Crystal & Space group & System & Functional & Remark & Result & measured \\
\hline
orthorhombic Ca$_{2}$AlNO$_{2}$ & Cmc2$_{1}$ & - & DFT-PBEsol & - & static dielectric constant 8.8 & - \\
orthorhombic Ga$_{2}$AlN$_{2}$P & Imm2 & - & MACE-MPA-0 (machine-learned potential) & - & formation energy -0.51 eV/atom & - \\
monoclinic In$_{2}$S$_{2}$Se & Cc & - & DFT-HSE06 & - & volume 28.6 Å³/atom & - \\
tetragonal PtZnSi & P4/nmm & - & DFT-HSE06 & - & density of states within about 0.2 eV of the Fermi level 0.316 states/eV per atom & - \\
tetragonal Mo$_{2}$WB$_{2}$ & P4/mbm & - & DFT-PBEsol & - & elastic constant C33 534.3 GPa; elastic constant C44 210.2 GPa; Poisson's ratio (Hill average) 0.265; longitudinal speed of sound in a polycrystal 7.018 km/s; transverse speed of sound in a polycrystal 3.969 km/s; elastic Debye temperature 586.3 K & - \\
orthorhombic Ti$_{3}$VCN & Imm2 & - & DFT-HSE06 & - & formation energy -1.02 eV/atom & - \\
trigonal CaSc$_{2}$Te$_{3}$ & P$\bar{3}$m1 & on the lattice of CaY2Te3 & DFT-PBEsol & - & resistivity at 300 K 101.1 μΩ cm & - \\
Sr2SbCl & R-3m & - & DFT-PBEsol & without LO-TO splitting & highest zone-center phonon 138 cm-1 & - \\
tetragonal Ba$_{3}$In$_{2}$Zn & P4/mmm & - & DFT-PBEsol & - & elastic constant C44 23.18 GPa; Drude plasma energy (mean over directions) 3.990 eV; Drude plasma energy (in the basal plane) 4.095 eV; Drude plasma energy (along c) 3.773 eV; resistivity times mean free path, ρλ (mean over directions) 17.18 10⁻¹⁶ Ω m²; resistivity times mean free path, ρλ (in the basal plane) 15.79 10⁻¹⁶ Ω m² & - \\
orthorhombic Rb$_{2}$PtS$_{2}$ & Immm & - & MGGAC & - & computed band gap 2.00 eV & - \\
tetragonal WMoGa & I4mm & - & DFT-PBEsol & - & resistivity from phonons at 300 K (in the basal plane) 73.27 μΩ cm; resistivity from phonons at 300 K (along c) 44.06 μΩ cm; electron-phonon coupling constant λ 1.547; electrons' mean free path at 300 K 2.244 nm & - \\
orthorhombic InHBr & Immm & - & DFT-PBEsol & - & lattice constant a 4.332 Å; lattice constant b 4.705 Å; density 4.158 g/cm³; mean distance to the nearest neighbour 2.237 Å & - \\
tetragonal lithium tetraiodoaluminate & I$\bar{4}$ & -1.5% biaxial strain in the (100) plane & PET-MAD-S 1.6 (machine-learned potential) & without LO-TO splitting & highest zone-center phonon 336 cm-1 & - \\
MgTi2Ir3 & P4/mmm & - & DFT-r2SCAN & - & volume 15.0 Å³/atom & - \\
orthorhombic WMoSiGe$_{3}$ & Amm2 & - & DFT (LDA) & - & density of states within about 0.2 eV of the Fermi level 0.207 states/eV per atom & - \\
cubic Cu$_{3}$Sn & Pm$\bar{3}$m & - & DFT-HSE06 & - & volume 14.5 Å³/atom & Cu3Sn (Cmcm): volume = 14.28 Å³/atom (293 K, diffraction) \\
tetragonal diindium pentatelluride & I4/m & -4.5% biaxial strain in the (001) plane & DFT-PBEsol & doubtful & mean electronic relative permittivity 21.63; long-wavelength refractive index (mean over directions) 4.651 & - \\
monoclinic SnGeSSe$_{3}$ & Pm & - & rev-vdW-DF2 & - & energy of mixing from Sn2SSe3 and Ge2SSe3 in the Pmn21 structure 17.40 meV/atom & - \\
Hg3Zn5S5Se3 & P3m1 & -2.4% biaxial strain in the (0001) plane & DFT-r2SCAN & without LO-TO splitting & highest zone-center phonon 338 cm-1 & - \\
SrPdAuAg & I-4m2 & - & PBEsol+SOC & - & density of states within about 0.2 eV of the Fermi level 0.272 states/eV per atom; mean Fermi velocity 8.087 10⁵ m/s & - \\
tetragonal ScAlSi & I4/mmm & - & DFT-r2SCAN & - & density of states within about 0.2 eV of the Fermi level 0.396 states/eV per atom; Drude plasma energy (mean over directions) 4.381 eV; Drude plasma energy (in the basal plane) 4.427 eV; Drude plasma energy (along c) 4.287 eV; resistivity times mean free path, ρλ (mean over directions) 14.76 10⁻¹⁶ Ω m²; resistivity times mean free path, ρλ (in the basal plane) 14.86 10⁻¹⁶ Ω m² & - \\
monoclinic Al$_{2}$B$_{2}$SbAs$_{3}$ & Cm & - & MACE-MPA-0 (machine-learned potential) & - & bulk modulus 77 GPa & - \\
trigonal WMo$_{3}$SSe$_{7}$ & P3m1 & at 6 GPa & PET-OMAD-S+D3(BJ) (machine-learned potential) & - & volume 17.2 Å³/atom & - \\
rhombohedral In$_{4}$BP$_{2}$As$_{3}$ & R3m & - & DFT-PBEsol & - & elastic Debye temperature 268.1 K & - \\